{"compound": "SrPbZr2O6", "space_group": "Amm2, No. 38", "method": "MACE-MPA-0+D3(BJ) (machine-learned potential)", "remark": "without LO-TO splitting", "highest-frequency Γ mode without LO–TO splitting [cm⁻¹]": 742}
{"compound": "GaP", "experimental value": "volume = 20.24 Å³/atom (diffraction)", "method": "PET-OMat-S (machine-learned potential)", "mean atomic volume [Å³/atom]": 20.9}
{"compound": "Mn2SbPSe6", "space_group": "R3, No. 146", "system": "+2.4% (0001) biaxial strain", "method": "LDA", "net magnetic moment μ [μ_B/atom]": 0.81}
{"compound": "ordered MoS1.25Se0.75", "space_group": "P3m1, No. 156", "method": "GFN1-xTB (tight binding)", "remark": "doubtful: it relaxed to a cell whose proportions differ from the given one's by over 8%", "mean atomic volume [Å³/atom]": 18.7}
{"compound": "Na", "space_group": "Im-3m, No. 229", "experimental value": "bulk modulus = 6.8 GPa (300 K)", "method": "optB86b-vdW", "incompressibility [GPa]": 8}
{"compound": "ZrSiC2", "space_group": "P63mc, No. 186", "method": "r2SCAN", "hole effective mass m_h* harmonically averaged over directions [m0]": 0.717}
{"compound": "fergusonite YNbO4", "method": "PBE", "remark": "doubtful: it includes the strain energy of another functional's geometry", "heat of formation [eV atom⁻¹]": -3.16}
{"compound": "Tl2InGaSe4", "space_group": "I-42m", "system": "+4.5% uniaxial strain along [001]", "method": "r2SCAN", "calculated band gap [eV]": 1.21}
{"compound": "α-NaOH", "space_group": "Cmcm", "system": "started as Cmcm", "experimental value": "NaOH (P21/m): volume = 10.98 Å³/atom (diffraction)", "method": "PBEsol", "mean atomic volume [Å³/atom]": 10.4}
{"compound": "calcite (CaCO3)", "system": "shear strain of +1.5% between the [1-100] and [0001] directions", "method": "WC", "remark": "doubtful", "hole effective mass m_h* harmonically averaged over directions [m0]": 2.323}
{"compound": "SbVSe2Te2", "space_group": "P2/m", "system": "+1% biaxial strain in the (100) plane", "method": "PBEsol", "calculated band gap [eV]": 0.00}
{"compound": "HfV5CN5", "space_group": "P3m1, No. 156", "system": "-3.6% (0001) biaxial strain", "method": "LAK", "calculated band gap [eV]": 0.00}